Calculations on Mn2YC2 (space group I4/mmm, tetragonal) (FM state) with TASK yield a density of states within about 0.4 eV of the Fermi level of 0.492 states/eV per atom, a spin polarisation near the Fermi level of -48.26 % and a largest spin moment on one atom of 1.566 μB. With DFT (r2SCAN), we obtain for rhombohedral LiTiPb$_{2}$O$_{6}$ (space group R3) (uniaxial [1$\bar{1}$00] strain of -3%) a density of states within about 0.2 eV of the Fermi level of 0.273 states/eV per atom, an energy relative to the unstrained cell of 5.617 meV/atom and a uniaxial stress, positive in tension of -4.501 GPa. Calculations on tetragonal Y$_{2}$Co$_{5}$As$_{2}$ (space group P4/mmm) with PBEsol+DMFT yield a calculated band gap of 0.0 eV. With DFT (r2SCAN), we obtain for In3Ga4P4As3 (space group R3m) (-4.5% biaxial strain in the (0001) plane) a volume of 22 Å³ per atom. Calculations on tetragonal TiCoCu (space group I4mm) (5 GPa) with DFT (r2SCAN) yield a lattice constant a of 3.039 Å, a lattice constant c of 8.043 Å, a density of 7.615 g/cm³, a mean distance to the nearest neighbour of 2.504 Å, a shortest distance from Cu to its first shell of neighbours of 2.531 Å and a longest distance from Cu to its first shell of neighbours of 2.685 Å. Calculations on monoclinic MnAg$_{2}$ (space group C2/m) with DFT (r2SCAN) yield a formation energy of 0.0 eV per atom. With HSE06+D3, we obtain for tetragonal IrSi$_{4}$O$_{10}$ (space group P4/ncc) a density of 3.643 g/cm³, a mean distance to the nearest neighbour of 1.628 Å, a lattice constant a of 7.397 Å, a lattice constant c of 15.48 Å and a mean distance from the Ir site to its 4 nearest neighbours of 1.879 Å. With DFT (r2SCAN), we obtain for La2Pd2Tl (space group P4/mbm) (at 3 GPa) a lattice constant a of 7.907 Å, a lattice constant c of 3.865 Å, a density of 9.554 g/cm³, a mean distance to the nearest neighbour of 2.919 Å, a shortest distance from Pd to its first shell of neighbours of 2.810 Å and a longest distance from Pd to its first shell of neighbours of 3.122 Å. Calculations on tetragonal PdAuSb$_{4}$ (space group P4/mmm) with WC yield a formation energy of -0.1 eV per atom. Calculations on monoclinic C$_{4}$H$_{8}$N$_{2}$O$_{4}$ (space group C2/m) with HSE06+D3 yield a calculated band gap of 4.4 eV. Calculations on hexagonal ordered InTe$_{0.5}$Se$_{0.5}$ (space group P$\bar{6}$m2) (P$\bar{6}$m2 ordering, 0% unlike pairs) with HSE06+D3 yield a volume of 33 Å³ per atom. Calculations on TiS3 (space group P21/m) (+1.5% shear strain between [010] and [001]) with r²SCAN50 yield a calculated band gap of 3.5 eV. In the lab, unstrained TiS3 (P21/m) shows a band gap of 0.9 eV (77 K, photocurrent spectroscopy).